First-principles data

[PBEsol] cubic Ba₂RuFeSe₆ (barium ruthenium iron selenide) [Fm3̄m]: energy of formation = -0.75 eV per atom
[PBEsol] Rb2NbBr2I4 [C2/m], +1.5% uniaxial strain along [100]: density of states within about 0.2 eV of the Fermi level = 0.988 states/eV per atom
[LDA] tetragonal TiRu₄Ge₃ (titanium ruthenium germanide) [I4/mmm]: density of states within about 0.2 eV of the Fermi level = 0.145 states/eV per atom
[PBEsol] Mg2Pd [Fm-3m]: calculated band gap = 0.00 eV
[HSE12s] hexagonal ZnAl₂B₆ (zinc aluminum boride) [P6/mmm], P6/mmm atomic arrangement with 42% mixed pairs: calculated band gap = 0.00 eV
[PBEsol] rhombohedral DyInSe₂ (dysprosium indium selenide) [R3̄m]: volume = 26.9 Å³ per atom
[SevenNet-0 (machine-learned potential)] gamma′-trinickel aluminide [Pm3̄m]: shear modulus (Hill average) = 69.54 GPa, Young's modulus (Hill average) = 183.7 GPa, elastic constant C11 = 220.5 GPa, elastic constant C12 = 145.9 GPa, elastic constant C44 = 105.4 GPa, Poisson's ratio (Hill average) = 0.321 [expt.: shear modulus = 77.3 GPa (L1_2), Young's modulus = 200 GPa (L1_2, 298 K), C11 = 223 GPa (L1_2, single crystal, 298 K), C12 = 149 GPa, C44 = 125 GPa (quoted from Yoo), Poisson's ratio = 0.3 (L1_2)]
[BEEF-vdW] BeHgZn2S4 [R3m]: lowest optical phonon at the zone centre (negative if imaginary) = 29.02 cm⁻¹
[PBEsol] hexagonal Ni₃Sb (nickel antimonide) [P6₃/mmc]: volume = 12.4 Å³ per atom [expt.: Ni3Sb (Pmmn): volume = 13.02 Å³/atom (diffraction)]
[HISS] rhombohedral K₄CdAs₂ (potassium cadmium arsenide) [R3̄m]: mean electron mass = 0.26 electron masses
[MACE-MPA-0 (machine-learned potential)] L12 Fe3Al [Pm-3m]: volume = 11.8 Å³ per atom
[r²SCAN] monoclinic Ag₂HgSiSe₂Te₂ [Pm]: lattice constant a = 7.434 Å, lattice constant b = 8.641 Å, lattice constant c = 7.544 Å, density = 6.240 g/cm³, mean distance to the nearest neighbour = 2.498 Å, β of the conventional cell = 109.6 °